Computed values

- Zr$_{3}$MoRu$_{2}$Si$_{3}$ (No. 38), ε_[001] = -0.5%, uniaxial: r²SCAN (remark: doubtful: the average over energy may be far from the value at the Fermi level itself, and can even change the other way) electronic density of states near the Fermi level (within about 0.2 eV) 0.326 states/eV per atom
- MoAg$_{4}$ (No. 139), fixed MoPt$_{4}$ cell: r²SCAN average nearest-neighbour interatomic distance 2.748 Å, mean Ag-site bond distance (CN = 12) 2.781 Å
- Mo3WO12 (Cm): r2SCAN+rVV10 unit-cell parameter a 7.732 Å, unit cell dimension b 7.406 Å, unit-cell edge length c 7.205 Å, density ρ 5.610 g cm⁻³, average nearest-neighbour interatomic distance 1.767 Å, ∠(a, c) of the conventional cell 107.8 degrees
- ordered Ba$_{2}$Sr$_{0.5}$Ca$_{0.5}$NBi (No. 65): r²SCAN (remark: doubtful: two programs disagree under PBEsol) unit cell dimension b 11.09 Å, unit-cell edge length c 5.547 Å
- ordered WSSe$_{0.5}$Te$_{0.5}$ (No. 156), (0001) in-plane biaxial strain of -3%: r2SCAN+D3(BJ) calculated min. direct gap 1.488 eV
- Sr2ZrTaO6 (I4/m): r²SCAN density ρ 6.681 g cm⁻³, average nearest-neighbour interatomic distance 2.148 Å, unit-cell parameter a 5.727 Å, unit-cell edge length c 8.236 Å, mean Ta-site bond distance (CN = 6) 2.011 Å
- Ba2Fe2OSe2Cl2 (I4/mmm): r²SCAN ΔH$_{f}$ -1.7 eV atom⁻¹
- CoGeO3 (R32), spins alternating (10-10) planes: PBEsol V/N 10 Å3/atom; vs measured: CoGeO3 (C2/c): volume 11.11 Å³/atom (diffraction)